Calculations on trigonal TaWCN [P3m1, No. 156] with GGA-PBE yield a ΔH$_f$ of -0.13 eV per atom.

With GGA-PBE, we obtain for monoclinic YSc$_6$GaN$_8$ [C2/m, No. 12] a ΔH$_f$ of -1.60 eV per atom.

With revPBE, we obtain for monoclinic BaPTe$_3$ [P2$_1$/c, No. 14] (remark: doubtful: it includes the strain energy of another functional's geometry) a ΔH$_f$ of -0.68 eV per atom.

Calculations on ferroelectric LiTaO3 [R3c] with GGA-PBEsol yield a ΔH$_f$ of -2.78 eV per atom. Measurements on it find a formation enthalpy of -1419.2 kJ/mol, or -2.9418 eV/atom (hexagonal, 298 K).

Calculations on Cu4GaNbO8 [I-4m2] with LDA (remark: doubtful: it includes the strain energy of another functional's geometry) yield a ΔH$_f$ of -1.40 eV per atom.

Calculations on L10 NiFe with PW91 (remark: doubtful: it includes the strain energy of another functional's geometry) yield a ΔH$_f$ of -0.08 eV per atom.

With GGA-PBE, we obtain for trigonal Li$_2$FeP$_2$Te$_6$ [P312, No. 149] (remark: doubtful: it includes the strain energy of another functional's geometry) a ΔH$_f$ of -0.20 eV per atom.

With PET-MAD-S 1.6+D3(BJ) (machine-learned potential), we obtain for tetragonal RbCs$_4$F$_3$Br$_2$ [P4/mmm, No. 123] a ΔH$_f$ of -2.53 eV per atom.

Calculations on InGa2AlAs4 [Pm] with PBE+D3 yield a ΔH$_f$ of -0.35 eV per atom.

With PBE+D4, we obtain for Ga3Al3N5As [Cm] a ΔH$_f$ of -0.75 eV per atom.

Calculations on hexagonal Co$_5$Ni$_2$SiGe$_3$ [P$\bar{6}$m2, No. 187] with PET-OMat-S (machine-learned potential) yield a ΔH$_f$ of -0.20 eV per atom.

Calculations on tetragonal Ru$_4$Pt$_2$NiAl$_7$ [P4mm, No. 99] with GGA-PBEsol yield a ΔH$_f$ of -0.78 eV per atom.

With r²SCAN+D3(BJ), we obtain for trigonal In$_3$GaSe$_3$S [P3m1, No. 156] a ΔH$_f$ of -0.67 eV per atom.

Calculations on β-germanium(IV) nitride with SevenNet-l3i5 (machine-learned potential) yield a ΔH$_f$ of -0.09 eV per atom. Measurements on Ge3N4 (phase not stated) find a formation enthalpy of -15.1 kcal/mol (298 K).

Calculations on InAlBN3 [Cmcm] with rev-vdW-DF2 yield a ΔH$_f$ of -0.43 eV per atom.

Calculations on rhombohedral Ga$_7$AlN$_2$P$_6$ [R3m, No. 160] with MACE-MPA-0 (machine-learned potential) yield a ΔH$_f$ of -0.36 eV per atom.

With MACE-MPA-0 (machine-learned potential), we obtain for Fe4Pt [R-3m] a ΔH$_f$ of -0.06 eV per atom.

With rev-vdW-DF2, we obtain for Al2B2N3P [Pmm2] a ΔH$_f$ of -0.57 eV per atom.

With GGA-PBEsol, we obtain for NaYNi₄Si₂ [P-6m2] a ΔH$_f$ of -0.46 eV per atom.

Calculations on Cd3ZnSe3Te [P3m1] with GGA-PBEsol yield a ΔH$_f$ of -0.52 eV per atom.

Calculations on monoclinic Ti$_3$NiSi$_4$ [Pm, No. 6] with GGA-PBE (remark: doubtful: it includes the strain energy of another functional's geometry) yield a ΔH$_f$ of -0.54 eV per atom.

With MACE-MPA-0 (machine-learned potential), we obtain for rhombohedral MnSiCl$_6$ [R3, No. 146] (remark: doubtful: it includes the strain energy of another functional's geometry) a ΔH$_f$ of -1.14 eV per atom.

Calculations on cubic TiTaC$_2$ [Fd$\bar{3}$m, No. 227] with GGA-PBEsol yield a ΔH$_f$ of -0.84 eV per atom.

Calculations on Co2PtMn [Pmmm] with GGA-PBEsol (remark: not the ground state) yield a ΔH$_f$ of 0.02 eV per atom.

Calculations on InSb [P63/mmc] with GGA-PBE yield a ΔH$_f$ of 0.05 eV per atom. In the lab, InSb (F-43m) shows a formation enthalpy of -31 kJ/mol (298 K, thermochemical tables).

With PET-MAD-S 1.6 (machine-learned potential), we obtain for rhombohedral PbZn$_3$Se$_2$Te$_2$ [R3m, No. 160] a ΔH$_f$ of -0.45 eV per atom.

Calculations on tetragonal Ge$_2$SnTiO$_6$ [P4/mmm, No. 123] with GGA-PBE yield a ΔH$_f$ of -1.50 eV per atom.

Calculations on MgZnO2 [Cm] with GGA-PBE yield a ΔH$_f$ of -2.05 eV per atom.

Calculations on Hf2Zr2C3P [R-3m] with GGA-PBEsol yield a ΔH$_f$ of -1.07 eV per atom.

With PET-OMat-S (machine-learned potential), we obtain for trigonal Fe$_2$PtNi [P3m1, No. 156] a ΔH$_f$ of 0.01 eV per atom.

With PET-OMat-S (machine-learned potential), we obtain for rhombohedral Co$_3$PdMn$_3$ [R3, No. 146] a ΔH$_f$ of 0.09 eV per atom.

Calculations on TiTa [R-3m] with GGA-PBE (remark: doubtful: it includes the strain energy of another functional's geometry) yield a ΔH$_f$ of 0.15 eV per atom.